First-principles data

Compound & Space group & Theory & Result & measured \\
\hline
α-CeC$_2$ & - & r2SCAN-L & formation energy -0.4 eV per atom & formation enthalpy = -97.1 kJ/mol (tetragonal, 298 K) \\
rock-salt KBr & Fm-3m & RPBE & highest phonon at Γ with LO-TO splitting 140 cm⁻¹; LO phonon at Γ 140 cm⁻¹ & zone-centre LO phonon = 165 cm⁻¹ (infrared reflectivity oscillator fit) \\
CdSb-type ZnSb & - & HSE06 hybrid DFT & formation energy -0.1 eV per atom & formation enthalpy = -15.8 kJ/mol, or -0.0819 eV per atom (at 298 K, by drop solution calorimetry) \\
osbornite (TiN) & - & PBE0 & volume 9 Å³ per atom & volume = 9.51 Å³/atom (diffraction) \\